Calculated properties

Experiment gives LiF (Fm-3m) a formation enthalpy of -616.9 kJ/mol (298 K, NIST-JANAF thermochemical tables). We ran DFT-r2SCAN on hexagonal lithium fluoride (P6$_3$/mmc, #194) and found that its E$_{form}$ is -3.15 eV per atom.
We ran DFT-r2SCAN on Mn4Ni5Be (P4/mmm) and found that its E$_{form}$ is -0.31 eV per atom.
We ran DFT-r2SCAN on hexagonal hafnium iridium silicide (HfIrSi) (P$\bar{6}$2m, #189) and found that its E$_{form}$ is -1.13 eV per atom.
When tetragonal manganese iron platinum nitride (MnFe$_6$PtN$_2$) (I4/mmm, #139) is calculated with DFT-r2SCAN, the E$_{form}$ is -0.21 eV per atom.
Experiment gives MnO (cubic, Fm-3m) a formation enthalpy of -385 kJ/mol, or -2 eV/atom (298 K). We ran PBE+U on tetragonal manganese(II) oxide (P4$_2$/mnm, #136) and found that its E$_{form}$ is -2.00 eV per atom.
We ran DFT-r2SCAN on hexagonal intermetallic ZrNi$_4$Be (P6/mmm, #191) and found that its E$_{form}$ is -0.36 eV per atom.
When tetragonal copper nickel oxide (CuNi$_3$O$_4$) (P4/nmm, #129) is calculated with PBE+U, the E$_{form}$ is -1.03 eV per atom.
Experimentally, CsMnCl3 (R-3m) has a formation enthalpy of -228.8 kcal/mol (CsMnCl3-I, rhombohedral, 298 K, solution calorimetry). We ran r2SCAN+U on rhombohedral cesium manganese chloride (R$\bar{3}$m, #166) and found that its E$_{form}$ is -1.96 eV per atom.
We ran r2SCAN+U on calcite-type FeBO3 (R-3c) and found that its E$_{form}$ is -2.19 eV per atom.
When tetragonal manganese iridium platinum telluride (Mn$_5$Ir$_2$PtTe$_2$) (P4/nmm, #129) is calculated with DFT-r2SCAN, the E$_{form}$ is -0.52 eV per atom.
When MnCl2 (R-3m) is measured, the formation enthalpy is -481 kJ/mol (trigonal, 298 K). When scacchite (manganese(II) chloride) is calculated with r2SCAN+U+rVV10, the E$_{form}$ is -1.64 eV per atom.
We ran DFT-r2SCAN on tetragonal lithium strontium fluoride (Li$_2$SrF$_4$) (I422, #97) and found that its E$_{form}$ is -3.50 eV per atom.
We ran DFT-r2SCAN on tetragonal barium aluminum fluoride (Ba$_3$Al$_2$F$_{12}$) (P$\bar{4}$m2, #115) and found that its E$_{form}$ is -4.04 eV per atom.
When trigonal intermetallic Mn$_5$Ni$_2$GaSn (P3m1, #156) is calculated with DFT-r2SCAN, the E$_{form}$ is -0.16 eV per atom.
We ran DFT-r2SCAN on orthorhombic manganese silicon nitride (Pna2$_1$, #33) and found that its E$_{form}$ is -1.04 eV per atom.
We ran DFT-r2SCAN on cubic iron titanium silicide (Fe$_2$TiSi) (Fm$\bar{3}$m, #225) and found that its E$_{form}$ is -0.53 eV per atom.
We ran DFT-r2SCAN on rhombohedral Br1 C1 Sc2 (R$\bar{3}$m, #166) and found that its E$_{form}$ is -1.18 eV per atom.
We ran DFT-r2SCAN on tetragonal intermetallic Pt$_2$MnAl (I4/mmm, #139) and found that its E$_{form}$ is -0.91 eV per atom.
Experimentally, Co9S8 (Fm-3m) has a formation enthalpy of -820 kJ/mol, or -0.5 eV/atom. We ran DFT-r2SCAN on pentlandite nonacobalt octasulfide and found that its E$_{form}$ is -0.43 eV per atom.
We ran DFT-r2SCAN on tetragonal intermetallic Mn$_2$Ni$_2$CuGa (I4mm, #107) and found that its E$_{form}$ is -0.26 eV per atom.
In the lab, ScRu (Pm-3m) shows a formation enthalpy of -89 kJ/mol (powder, direct synthesis calorimetry). When B2 ScRu (Pm-3m) is calculated with DFT-PBEsol, the E$_{form}$ is -0.49 eV per atom.
We ran DFT-r2SCAN on CsCoF3 (R-3m) and found that its E$_{form}$ is -2.58 eV per atom.
When tetragonal spinel copper manganite is calculated with DFT-r2SCAN, the E$_{form}$ is -1.71 eV per atom.
When Lu3Zn2P3O2 (P3m1) is calculated with DFT-r2SCAN, the E$_{form}$ is -1.95 eV per atom.
We ran DFT-r2SCAN on monoclinic potassium dithioferrate (C2/c, #15) and found that its E$_{form}$ is -1.04 eV per atom.
Measurements on LiMn2O4 (Fd-3m) find a formation enthalpy of -1381 kJ/mol (298 K). We ran DFT-r2SCAN on tetragonal lithium manganese oxide and found that its E$_{form}$ is -2.13 eV per atom.
When hexagonal molybdenum nickel silicide (Mo$_2$Ni$_3$Si) (P6$_3$/mmc, #194) is calculated with DFT-r2SCAN, the E$_{form}$ is -0.34 eV per atom.
When Hf2BP (P63/mmc) is calculated with DFT-r2SCAN, the E$_{form}$ is -1.07 eV per atom.
We ran DFT-r2SCAN on Ruddlesden-Popper Ba2ZrO4 (I4/mmm) and found that its E$_{form}$ is -3.38 eV per atom.
We ran DFT-r2SCAN on tetragonal zinc cobalt selenide (Zn$_2$Co$_3$Se$_5$) (I$\bar{4}$m2, #119) and found that its E$_{form}$ is -0.52 eV per atom.
When tetragonal manganese ruthenium lead telluride (Mn$_4$Ru$_2$PbTe$_2$) (I4/mmm, #139) is calculated with DFT-r2SCAN, the E$_{form}$ is -0.18 eV per atom.
When LiNbO3-type FeGaO3 (R3c) is calculated with r2SCAN+U, the E$_{form}$ is -1.91 eV per atom.